DFT results

We ran HSE06 on tetragonal ThPt2B2C (I4/mmm) and found that its computed energy band gap is 0.00 eV. Experimentally, it has a band gap of 0 eV (a metal, no gap).
We ran LDA on triclinic GaSO3H (P-1) and found that its computed energy band gap is 4.01 eV.
We ran PBEsol on Rb4ZrTiSb4 (I222) and found that its computed energy band gap is 0.27 eV.
When the (010) orthorhombic Ag2AsS3 surface (Imm2) (17.1 Å film) is calculated with r2SCAN+D3(BJ)-ATM, the computed energy band gap is 0.00 eV.
We ran r2SCAN on orthorhombic SnGeO4 (Cmmm) and found that its computed energy band gap is 1.77 eV.
When the (100) monoclinic Ag7Cu2 surface (C2/m) (4.3 Å film) is calculated with BEEF-vdW, the computed energy band gap is 0.00 eV.
When the (11-20) hexagonal SrCuAs surface (P-6m2) (4.2 Å film) is calculated with HSE06, the computed energy band gap is 0.91 eV.
When the (100) tetragonal Sc4CNO2 surface (I4/mmm) (9.0 Å film) is calculated with HSE06, the computed energy band gap is 0.00 eV.
We ran HSE06 on orthorhombic CuBSe2 (Pna2_1) and found that its computed energy band gap is 2.70 eV.
We ran HSE12s+SOC on a (001) film of LaAlGe2 (about 7 Å thick (on the ordered crystal's own axes), with Cu for the outermost Al) and found that its computed energy band gap is 0.00 eV.
When the (100) tetragonal SrAg2Zn2 surface (P4/nmm) (6.7 Å film) is calculated with HSE06, the computed energy band gap is 0.00 eV.
We ran r2SCAN+SOC on the (001) orthorhombic TaPt2 surface (Immm) (12.7 Å film) and found that its computed energy band gap is 0.00 eV.
When the (110) orthorhombic TaNb2Mo3 surface (Amm2) (7.8 Å film) is calculated with HSE12s, the computed energy band gap is 0.00 eV.
When a sheet of GeGaSbSe (P3m1) (2 layers) is calculated with HSE12, the computed energy band gap is 1.38 eV.
When TiHg (P4/mmm) is calculated with HISS, the computed energy band gap is 0.00 eV.
When the (110) tetragonal Ir4Al surface (I4/m) (8.5 Å film) is calculated with r2SCAN, the computed energy band gap is 0.00 eV.
We ran HSE06 on the (11-20) rhombohedral CdZn2S2Se surface (R3m) (9.8 Å film) and found that its computed energy band gap is 2.72 eV.
When the (101) tetragonal Ca4PtAu surface (P4/mmm) (8.1 Å film) is calculated with r2SCAN, the computed energy band gap is 0.00 eV.
When triclinic Pb4Sn2Mg2Te3S5 (P1) is calculated with HSE06, the computed energy band gap is 1.16 eV.
When the (100) surface of Ir2Pt (I4/mmm) (6.8 Å film) is calculated with optB88-vdW, the computed energy band gap is 0.00 eV.
We ran HSE12+SOC on a sheet of rhombohedral SbSeCl (R-3m) (1 layer) and found that its computed energy band gap is 1.99 eV.
We ran r2SCAN on the (010) surface of CaMg5Se6 (C2/m) (5.9 Å film) and found that its computed energy band gap is 0.38 eV.
We ran AM05 on orthorhombic Sc3Se (Cmcm) and found that its computed energy band gap is 0.00 eV.
When tetragonal Gd2CuO4 (I4/mmm) is calculated with HSE06, the computed energy band gap is 0.00 eV. As measured, Gd2CuO4 (I4/mmm) has an optical gap of 1.36 eV.
When the (010) monoclinic RuRh2Pt6 surface (C2/m) (3.9 Å film) is calculated with optPBE-vdW, the computed energy band gap is 0.00 eV.
We ran r2SCAN on the (100) surface of SnGe4Si (I-4m2) (8.2 Å film, hydrogen-capped) and found that its computed energy band gap is 1.02 eV.
When a (001) film of ScGaAl (about 8 Å thick (on the ordered crystal's own axes), with In for the outermost Ga) is calculated with HSE06, the computed energy band gap is 0.00 eV.
We ran HSEsol on C40 TaSi2 (P6_422) and found that its computed energy band gap is 0.00 eV. As measured, it has a band gap of 0 eV (a metal, no gap).
When the (101) surface of Nb5Se4 (I4/m) (9.7 Å film) is calculated with HSEsol, the computed energy band gap is 0.00 eV. Experiment gives bulk Nb5Se4 (I4/m) a band gap of 0 eV (a metal, no gap).
We ran HSE06 on the (100) surface of Tl2PdHgCl6 (C2/m) (10.3 Å film) and found that its computed energy band gap is 3.05 eV.
When the (100) tetragonal La2Y2Ge2O surface (I4/mmm) (6.8 Å film) is calculated with PBEsol, the computed energy band gap is 0.00 eV.
We ran HSE06 on tetragonal Rb2CdF4 (I4/mmm) and found that its computed energy band gap is 5.86 eV.